Simulation summary

r2SCAN gives B2 CoAl (Pm-3m) (remark: without LO-TO splitting) an ω_max(Γ) of 351 cm-1. PET-OMat-S+D3(BJ) (machine-learned potential) predicts that rhombohedral Cs2ClBr (R-3m) (remark: without LO-TO splitting) has an ω_max(Γ) of 113 cm-1. LDA predicts that Mg3S2Se (P-3m1) (remark: without LO-TO splitting) has an ω_max(Γ) of 372 cm-1. r2SCAN gives PdPt2 (P-3m1) (remark: without LO-TO splitting) an ω_max(Γ) of 191 cm-1. MACE-MPA-0 (machine-learned potential) gives In3GaN3Sb (Pmm2) (remark: without LO-TO splitting) an ω_max(Γ) of 518 cm-1. r2SCAN predicts that a nanosheet of titanium disulfide (at the lattice parameters of TiSe2) (remark: without LO-TO splitting) has an ω_max(Γ) of 355 cm-1. MACE-MPA-0 (machine-learned potential) predicts that ZrS2 (Fm-3m) (remark: without LO-TO splitting) has an ω_max(Γ) of 226 cm-1. As measured, ZrS2 (P-3m1) has a highest zone-centre phonon of 335 cm⁻¹ (Raman at room temperature). MACE-MPA-0 (machine-learned potential) predicts that monoclinic InGaAlP3 (Cm) (remark: without LO-TO splitting) has an ω_max(Γ) of 414 cm-1. r2SCAN predicts that a sheet of PbO (remark: without LO-TO splitting) has an ω_max(Γ) of 538 cm-1. PBEsol predicts that cubic ScIn3N4 (Pm-3m) (-1.5% (001) biaxial strain) (remark: without LO-TO splitting) has an ω_max(Γ) of 525 cm-1. PET-MAD-S 1.6 (machine-learned potential) gives orthorhombic HfGeZr2S8 (C222) (remark: without LO-TO splitting) an ω_max(Γ) of 426 cm-1. PET-OMat-S (machine-learned potential) predicts that cubic IrCo3 (Pm-3m) (remark: without LO-TO splitting) has an ω_max(Γ) of 205 cm-1. PET-OMat-S (machine-learned potential) predicts that CrB-type YGe (remark: without LO-TO splitting) has an ω_max(Γ) of 203 cm-1. PBE gives Ge3HfTi2O9 (P4mm) (remark: without LO-TO splitting) an ω_max(Γ) of 922 cm-1. r2SCAN gives In2Se (I4/mmm) (remark: doubtful: it relaxed to a cell whose proportions differ from the given one's by over 8%; without LO-TO splitting) an ω_max(Γ) of 155 cm-1. rigid-ion Morse (force field) gives 2H-ScCuO2 (+2.4% (10-10) biaxial strain) (remark: without LO-TO splitting) an ω_max(Γ) of 763 cm-1. r2SCAN gives orthorhombic Ca3SiSe (Imma) (-3% (001) biaxial strain) (remark: without LO-TO splitting) an ω_max(Γ) of 299 cm-1. PBEsol gives wurtzite InN (P63mc) (+0.5% biaxial strain in the (0001) plane) (remark: without LO-TO splitting) an ω_max(Γ) of 557 cm-1. When InN (F-43m) is measured, the highest zone-centre phonon is 457 cm⁻¹ (film, Raman scattering). PBEsol gives orthorhombic titanium orthosilicate (Cmmm) (+1.5% [001] uniaxial strain) (remark: without LO-TO splitting) an ω_max(Γ) of 845 cm-1. LDA gives hexagonal GaBN2 (P-6m2) (remark: without LO-TO splitting) an ω_max(Γ) of 1079 cm-1. PET-OMat-S (machine-learned potential) gives In5GaP6 (P3m1) (remark: without LO-TO splitting) an ω_max(Γ) of 341 cm-1. CHGNet 0.3.0 (machine-learned potential) gives hexagonal SiSn (P63mc) (+1% (0001) biaxial strain) (remark: without LO-TO splitting) an ω_max(Γ) of 314 cm-1. EAM (force field) gives orthorhombic TiMo (Cmmm) (+3% axial strain along [001] at fixed cross-section) (remark: doubtful: it relaxed to a cell whose proportions differ from the given one's by over 8%; without LO-TO splitting) an ω_max(Γ) of 263 cm-1. PBEsol gives trigonal ZrTi2N3 (P-3m1) (at p = 7.5 GPa) (remark: without LO-TO splitting) an ω_max(Γ) of 614 cm-1.